DFT results

PBE+D3(BJ) gives titanium(IV) telluride [C2/m, monoclinic] a mean atomic volume of 25 Å³/atom. As measured, TiTe2 (P-3m1) has a volume of 26.76 Å³/atom (diffraction). r²SCAN predicts that Sn3Ge3N8 [P-6] has a mean atomic volume of 14 Å³/atom. PET-MAD-S 1.6 (machine-learned potential) predicts that ZrTi [P-3m1, trigonal] has a mean atomic volume of 21 Å³/atom. EAM (force field) gives Fe3CoPdNi [Amm2] a mean atomic volume of 12 Å³/atom.